Computed values

At the SCAN+rVV10 level, tetragonal MgPtGa (I4mm, tetragonal) shows a formation energy from the elements of -0.8 eV atom⁻¹.

According to r2SCAN+rVV10, TaSn3Se8 (P-3m1) has an electronic density of states near the Fermi level (within about 0.4 eV) of 0.211 states/eV per atom.

According to r2SCAN, orthorhombic Cu₄Zn₃ (Immm, orthorhombic) (pressure: 5 GPa) has a calculated band-gap energy of 0.0 eV.

According to MVS, orthorhombic molybdenum trioxide (MoO₃) (Cmcm, orthorhombic) (uniaxial [100] strain of -2%) has a calculated band-gap energy of 0.4 eV. In experiments on unstrained MoO3 (orthorhombic alpha-MoO3, Pnma), the band gap is 3.2 eV.